Simulation summary

GeS₂ (I4̄2d, tetragonal), under an applied pressure of 6 GPa
functional: PBEsol
mean atomic volume: 19 A^3/atom
experiment: GeS2 (I-42d) at ambient pressure: volume 22.88 Å³/atom (diffraction)

PbMgSnTe3 (Imm2)
functional: PBEsol
mean atomic volume: 30 A^3/atom

Sr2Sc2O5 (C2/m), at 2.5 GPa
functional: SevenNet-0 (machine-learned potential)
mean atomic volume: 14 A^3/atom

Cd4S3Te (Cm), -1% uniaxial strain along [100]
functional: LDA
mean atomic volume: 26 A^3/atom